{"compound": "W3P2N", "space_group": "R32", "method": "vdW-DF3-opt2", "density of states N(E) averaged over approximately E_F ± 0.4 eV [states/eV per atom]": 0.529}
{"compound": "Ca2MgSe3", "space_group": "P-3m1", "method": "PBE0-1/3", "calculated smallest valence-to-conduction band gap at the same k-point [eV]": 4.885}
{"compound": "K2ZnPbO4", "space_group": "P2/m", "system": "on the lattice of K2CdPbO4", "method": "GGA-PBEsol", "remark": "without LO-TO splitting", "maximum zone-center phonon frequency (no LO-TO splitting) [1/cm]": 454}
{"compound": "Ni3Zn3Si", "space_group": "R-3m", "method": "vdW-DF-C09", "V/N [Å³ per atom]": 12.4}
{"compound": "MnRuRhGe", "space_group": "F-43m", "method": "r²SCAN", "V/N [Å³ per atom]": 13.6}
{"compound": "PdAu", "space_group": "C2/m", "method": "rVV10", "density of states N(E) averaged over approximately E_F ± 0.2 eV [states/eV per atom]": 0.883, "mean Fermi velocity ⟨v_F⟩ [10⁵ m/s]": 3.283}
{"compound": "GeSi10C", "space_group": "P3m1", "system": "-3% biaxial strain in the (0001) plane", "method": "r²SCAN", "V/N [Å³ per atom]": 17.8}
{"compound": "ZnCd2Se3", "space_group": "P3m1", "system": "-3% uniaxial strain along [0001], other dimensions held", "method": "HSE", "calculated smallest valence-to-conduction band gap at the same k-point [eV]": 1.705, "E_strain [meV atom⁻¹]": 7.330, "uniaxial tensile stress (negative in compression) [GPa]": -2.926, "expt.": "unstrained ZnCd2Se3 (alloy, P63mc): band gap = 1.99 eV (295 K, photoluminescence)"}
{"compound": "ScPSe3", "space_group": "P21/m", "method": "GGA-PBEsol", "D_calc [g cm⁻³]": 4.654, "mean distance to the closest neighbouring atom [Å]": 2.548, "length of lattice vector a [Å]": 6.971, "unit-cell parameter b [Å]": 3.732, "c [Å]": 8.945, "angle β between the conventional lattice vectors a and c [degrees]": 106.4}
{"compound": "SrCoS2O8", "space_group": "C2/m", "method": "HSE", "calculated electronic band gap [eV]": 4.92}
{"compound": "HfAu4Al", "space_group": "Cmmm", "method": "r²SCAN", "ΔH_f [eV per atom]": -0.50}
{"compound": "In2AlPSb2", "space_group": "I-4m2", "method": "DFT-LDA", "remark": "doubtful: the gap is so narrow that the bands may be crossed or inverted", "calculated electronic band gap [eV]": 0.04}
{"compound": "MoPAs", "space_group": "Cmc21", "method": "GGA-PBEsol", "Debye temperature from elastic constants [K]": 541.9}
{"compound": "MgCu2GeTe3Se", "space_group": "Cm", "method": "HSE", "remark": "doubtful", "electron effective mass [m₀]": 0.31}
{"compound": "Ti4InAlC2", "space_group": "P-6m2", "method": "DFT-LDA", "remark": "doubtful: it includes the strain energy of another functional's geometry", "ΔH_f [eV per atom]": -0.77}
{"compound": "ZrS2", "space_group": "R-3m", "method": "HSE06+D3(BJ)", "calculated smallest valence-to-conduction band gap at the same k-point [eV]": 2.406}
{"compound": "CoPd3", "space_group": "P4/mmm", "system": "-2% biaxial strain in the (001) plane", "method": "MEAM (force field)", "E_strain [meV atom⁻¹]": 9.630, "half-trace of the in-plane stress tensor (compression negative) [GPa]": -5.719}
{"compound": "K2Mg3SiP4", "space_group": "C222", "method": "PBEsol+D3(BJ)", "remark": "doubtful: it includes the strain energy of another functional's geometry", "ΔH_f [eV per atom]": -0.54}
{"compound": "Pd4Au4Ge", "space_group": "I4/mmm", "method": "rev-vdW-DF2", "calculated electronic band gap [eV]": 0.00}
{"compound": "MoPtTe4", "space_group": "P-3m1", "method": "rVV10", "net spin moment [Bohr magnetons per atom]": 0.03}
{"compound": "CdPbGeO4", "space_group": "Pmc21", "system": "+1.6% biaxial strain in the (100) plane", "method": "r²SCAN", "remark": "without LO-TO splitting", "maximum zone-center phonon frequency (no LO-TO splitting) [1/cm]": 529}
{"compound": "Au2Al2SSe3", "space_group": "C2", "method": "GGA-PBEsol", "calculated smallest valence-to-conduction band gap at the same k-point [eV]": 1.804}
{"compound": "InAlO3", "space_group": "Pmn21", "method": "DFT-LDA", "calculated smallest valence-to-conduction band gap at the same k-point [eV]": 1.444}
{"compound": "MgZnO2", "space_group": "I41/amd", "system": "-0.8% uniaxial strain along [001]", "method": "HSE12s", "calculated electronic band gap [eV]": 4.24, "expt.": "Mg0.5Zn0.5O (alloy): band gap = 4.5 eV (film, metastable solid solution)"}
{"compound": "Y3ScAu4", "space_group": "P4/mmm", "method": "PET-OMat-S (machine-learned potential)", "G_VRH [GPa]": 24.92, "VRH Young's modulus [GPa]": 68.16, "elastic stiffness constant C11 [GPa]": 107.2, "elastic stiffness constant C12 [GPa]": 72.91, "elastic stiffness constant C13 [GPa]": 74.34, "elastic stiffness constant C33 [GPa]": 114.4}
{"compound": "Sc2TeSe3", "space_group": "P1", "method": "HSE", "calculated smallest valence-to-conduction band gap at the same k-point [eV]": 1.210}
{"compound": "Si7C5", "space_group": "P31m", "method": "GGA-PBEsol", "empirically predicted hardness H_V [GPa]": 21.61, "polycrystalline longitudinal sound velocity [km/s]": 11.11, "speed of sound (shear waves, polycrystal) [km/s]": 6.856, "Debye temperature from elastic constants [K]": 992.7}
{"compound": "NbW3Ru2C3", "space_group": "P3m1", "method": "GGA-PBEsol", "bulk modulus B [GPa]": 288}
{"compound": "SnGe", "space_group": "P63mc", "system": "+0.5% uniaxial strain along [0001]", "method": "r²SCAN", "density of states N(E) averaged over approximately E_F ± 0.2 eV [states/eV per atom]": 0.017, "E_strain [meV atom⁻¹]": 0.194, "uniaxial tensile stress (negative in compression) [GPa]": 0.590}
{"compound": "NiPdIn4", "space_group": "P4/mmm", "method": "r²SCAN", "D_calc [g cm⁻³]": 8.359, "mean distance to the closest neighbouring atom [Å]": 2.696, "length of lattice vector a [Å]": 4.422, "c [Å]": 6.344, "⟨d⟩ from the Pd site to its 8 NNs [Å]": 2.760}
{"compound": "GdCuO2", "space_group": "P63/mmc", "system": "at 3 GPa", "method": "GGA-PBEsol", "net spin moment [Bohr magnetons per atom]": 1.75}
{"compound": "Cd2BeSeTe2", "space_group": "Imm2", "method": "HSE", "calculated smallest valence-to-conduction band gap at the same k-point [eV]": 1.732}